Experiment gives FeNi3 (Pm-3m) a saturation moment per atom of 1.2 μB (Cu3Au type, ordered, approximate).
Q: What does PW91 give for L12 FeNi3?
A: The magnetic moment is 1.2 μB/atom.

Task: estimate the GGA-PBE result for CrTiCN (R3m).
Answer: magnetic moment 0.4 μB/atom

Q: What does GGA-PBE give for rhombohedral FeRuBi2O6 (#146) (-2.4% (0001) biaxial strain) (remark: not the ground state; doubtful)?
A: The magnetic moment is 0.4 μB/atom.

Task: estimate the r²SCAN result for trigonal CuNiRh (#156) (constrained to the CoNiCu lattice).
Answer: magnetic moment 0.4 μB/atom

Q: What does GGA-PBE give for rhombohedral TiNi2MnO6 (#146)?
A: The magnetic moment is 0.1 μB/atom.

Task: estimate the GGA-PBE result for orthorhombic BiPbMn2 (#38).
Answer: magnetic moment 0.0 μB/atom

Experiment gives ZnCr2S4 (Fd-3m) a saturation moment per atom of 0.8571 μB (single crystal, in a saturating field, 1.5 K, pulsed-field magnetisation).
Task: estimate the r²SCAN result for thiospinel zinc thiochromite.
Answer: magnetic moment 0.9 μB/atom

Task: estimate the SCAN result for cubic molybdenum(IV) oxide (#225).
Answer: magnetic moment 0.7 μB/atom

Q: What does GGA-PBEsol give for orthorhombic Ni3Co3Fe2 (#47)?
A: The magnetic moment is 1.5 μB/atom.

Q: What does RPBE give for trigonal ReMo2TiS8 (#156)?
A: The magnetic moment is 0.0 μB/atom.

Q: What does GGA-PBE give for rhombohedral Cr4MgS8 (#160) (+3% strain applied along the [11-20] axis)?
A: The magnetic moment is 0.8 μB/atom.

Q: What does GGA-PBEsol give for manganese(II) titanate-I (+2% strain applied along the [0001] axis)?
A: The magnetic moment is 0.0 μB/atom.

Task: estimate the DFT-LDA result for ilmenite-type MnGeO3 (R-3) (-3.6% uniaxial strain along [0001], other dimensions held).
Answer: magnetic moment 0.0 μB/atom

Experiment gives PdCo (phase not stated) a saturation moment per atom of 1.16 μB.
Q: What does r²SCAN give for L10 PdCo (ferromagnetically ordered)?
A: The magnetic moment is 1.2 μB/atom.

Task: estimate the GGA-PBEsol result for monoclinic PdPtCoFe9 (#6) (+1.6% strain applied along the [001] axis).
Answer: magnetic moment 2.2 μB/atom

Q: What does r²SCAN give for MnAs2O4 (P42/mbc)?
A: The magnetic moment is 0.0 μB/atom.

As measured, BiFeO3 (perovskite) has a saturation moment per atom of 0.01 μB (in a saturating field, 5 K, weak ferromagnetism of canted antiferromagnet, epitaxial film, SQUID magnetometry).
Task: estimate the r²SCAN result for monoclinic BFO (#12) (remark: not the ground state).
Answer: magnetic moment 1.0 μB/atom

Task: estimate the r²SCAN result for monoclinic NiFeRb6O5 (#8).
Answer: magnetic moment 0.2 μB/atom

Q: What does HSE give for rock-salt CrN (Fm-3m) (remark: not the ground state)?
A: The magnetic moment is 1.5 μB/atom.

Q: What does DFT-LDA give for monoclinic CrPdO2 (#12) (+3% strain along the [010] axis, no transverse cell relaxation)?
A: The magnetic moment is 0.0 μB/atom.

Task: estimate the GGA-PBEsol result for NaCoZr2F11 (C2/m).
Answer: magnetic moment 0.2 μB/atom

In the lab, unstrained MnCo2Si (Fm-3m) shows a saturation moment per atom of 1.27 μB.
Q: What does DFT-LDA give for Heusler MnCo2Si (constrained to the Co2MnGa lattice)?
A: The magnetic moment is 1.2 μB/atom.

Q: What does GGA-PBE give for tetragonal Co3Fe (#123) (+2% (100) biaxial strain)?
A: The magnetic moment is 1.9 μB/atom.

Task: estimate the PBE+D3(BJ) result for Re2Se3Te (P3m1) (on the lattice of W2Se3Te).
Answer: magnetic moment 0.1 μB/atom